## SnCs2GeI6 [P4/m, no. 83]
r²SCAN results
computed E_gap: 0.27 eV
experimental value: SnCs2GeI6 (alloy, R3m): band gap = 1.5 eV (film, optical absorption)